DFT results

| Crystal | Symmetry | System | Method | Remark | Result | measured |
|---|---|---|---|---|---|---|
| In2PAs | R3m | - | r2SCAN | - | lattice parameter a 4.246 Å; unit cell dimension c 41.62 Å; density ρ 5.144 g/cm³; average nearest-neighbor distance ⟨dNN⟩ 2.585 Å | - |
| Co8GeSi7 | R3 | +1.8% shear deformation between [0001] and [1-100] | PBEsol | - | average nearest-neighbor distance ⟨dNN⟩ 2.297 Å; minimum first-shell distance around Ge 2.336 Å; longest Ge–neighbour distance in the first coordination sphere 2.757 Å | - |
| Zr5Sn3 | P63/mcm | - | PBEsol | - | incompressibility 114 GPa | - |
| Mg2SSe | P4/mmm | - | PBEsol | - | average volume per atom 18.8 Å^3/atom | - |
| Li4TiCO6 | C2 | (001)-plane biaxial strain: -1% | r2SCAN | - | lattice parameter a 9.488 Å; unit-cell parameter b 5.331 Å; unit cell dimension c 5.650 Å; density ρ 2.575 g/cm³; average nearest-neighbor distance ⟨dNN⟩ 1.655 Å; minimum first-shell distance around O 1.270 Å | - |
| Ta2O5 | Cmmm | -1.5% biaxial strain in the (010) plane | HSE06@PBE | - | calculated min. direct gap 4.731 eV | unstrained Ta2O5 (Amm2): band gap 4.0 eV (powder, diffuse reflectance) |
| LiBiO3 | R-3c | +2% biaxial strain in the (0001) plane | MACE-MPA-0 (machine-learned potential) | - | E_strain 5.731 meV atom⁻¹; ⟨σ∥⟩ (tension positive) 3.593 GPa | - |
| NbMo | Cmmm | - | TPSS | - | DOS within ~0.2 eV of EF 0.631 states/eV per atom; mean carrier speed at the Fermi energy 7.557 10⁵ m/s | - |
| HfZrTiGeO8 | I-4 | (001)-plane biaxial strain: +2% | PBE | - | E_strain 11.19 meV atom⁻¹; ⟨σ∥⟩ (tension positive) 8.382 GPa | - |
| FeB-type HfSi | - | - | r2SCAN | - | N(EF) 0.180 states/eV per atom | - |
| Al2NP | P3m1 | +1% biaxial strain in the (0001) plane | B3LYP | - | calculated bandgap energy 1.02 eV | - |
| C | Fd-3m | - | RPBE | - | G_Hill 505.3 GPa; E_VRH 1080 GPa; second-order elastic constant C44 550.1 GPa; S-wave velocity of the polycrystalline material 12.16 km/s; Debye temperature (elastic) 2192 K | shear modulus 535.7 GPa (295 K, Voigt-Reuss-Hill average of measured elastic constants), Young's modulus 1141 GPa (diamond, indenter tip), C44 576 GPa (diamond, single crystal, 298 K, adiabatic), transverse speed of sound 12.8 km/s (diamond), Debye temperature 1860 K (diamond, approximate value) |
| NaPSeTe | P3m1 | - | PBEsol | - | density ρ 3.492 g/cm³; average nearest-neighbor distance ⟨dNN⟩ 2.565 Å; lattice parameter a 4.453 Å; unit cell dimension c 7.214 Å; average of the 4 shortest interatomic distances from the P site 2.557 Å | - |
| alpha-quartz SiO2 | P3221 | - | PBE+D3(BJ) | - | calculated min. direct gap 6.150 eV | SiO2 (P42/mnm): optical gap 8.75 eV (single crystal, 290 K, optical absorption threshold) |
| GaAlN2 | R3m | - | AM05 | - | me* 0.22 m₀ | - |
| ZrTiNbN3 | Imm2 | - | PBEsol | - | lattice parameter a 3.091 Å; unit-cell parameter b 4.394 Å; unit cell dimension c 9.335 Å; density ρ 7.179 g/cm³; average nearest-neighbor distance ⟨dNN⟩ 2.156 Å; minimum first-shell distance around Ti 2.110 Å | - |
| BaSrIn4P4 | P-3m1 | - | PET-OMat-S (machine-learned potential) | - | E_form -0.60 eV/atom | - |
| B2 CoAl | Pm-3m | +1% biaxial strain in the (001) plane, other dimensions held | LDA | - | DOS within ~0.2 eV of EF 0.420 states/eV per atom; mean carrier speed at the Fermi energy 3.289 10⁵ m/s; E_strain 3.154 meV atom⁻¹; ⟨σ∥⟩ (tension positive) 4.592 GPa | - |
| Cd5S2SeTe2 | R3m | - | PBEsol | - | average volume per atom 29.1 Å^3/atom | - |
| ZnPbO2 | P4mm | - | HSE06@PBE | - | calculated min. direct gap 1.946 eV | - |
| Al2AsSb | P-4m2 | - | PBE | - | calculated bandgap energy 0.67 eV | - |
| WMoS4 | P-6m2 | under 6 GPa pressure | PBE+D3(BJ) | - | lowest optical-branch frequency at the BZ center (negative for an imaginary mode) 49.18 1/cm; average electronic part of the relative permittivity 13.44; mean long-wavelength refractive index 3.667 | - |
| MgCu3 | Cmmm | - | PBE | - | density ρ 6.561 g/cm³; average nearest-neighbor distance ⟨dNN⟩ 2.629 Å; lattice parameter a 5.504 Å; unit-cell parameter b 6.873 Å; unit cell dimension c 2.876 Å; average of the 12 shortest interatomic distances from the Cu site 2.691 Å | - |
| In2Ga3N5 | R3m | - | r2SCAN+SOC | doubtful: it includes the strain energy of another functional's geometry | E_form -0.34 eV/atom | - |
| Pb2LaNbO6 | Pmm2 | - | SevenNet-l3i5 (machine-learned potential) | - | average volume per atom 18.3 Å^3/atom | - |
| WZ InP | - | +2.25% shear deformation between [11-20] and [1-100] | GW (G₀W₀@LDA) | - | calculated bandgap energy 0.96 eV | InP (P63mc): band gap 1.42 eV (nanostructure, 300 K, photoluminescence) |
| 2H-GaP | - | (10-10)-plane biaxial strain: -1% | LDA | without LO-TO splitting | highest phonon wavenumber at q = 0 (without LO–TO splitting) 388 1/cm | unstrained GaP (F-43m): highest zone-centre phonon 364.2 cm⁻¹ (far-infrared ellipsometry) |
| SrMg4Al | P-6m2 | - | LDA | doubtful | DOS within ~0.4 eV of EF 0.428 states/eV per atom | - |
| TaMoS3Se | P3m1 | - | r2SCAN+rVV10 | doubtful: it includes the strain energy of another functional's geometry | E_form -1.03 eV/atom | - |
| TaNiAl2 | I4/mmm | under 1.5 GPa pressure | r2SCAN | - | DOS within ~0.2 eV of EF 0.757 states/eV per atom; mean carrier speed at the Fermi energy 2.839 10⁵ m/s | - |
| Al3NP2 | P3m1 | - | r2SCAN+rVV10 | without LO-TO splitting | highest phonon wavenumber at q = 0 (without LO–TO splitting) 694 1/cm | - |
| ZrWTe8 | P422 | - | r2SCAN | - | DOS within ~0.2 eV of EF 0.264 states/eV per atom | - |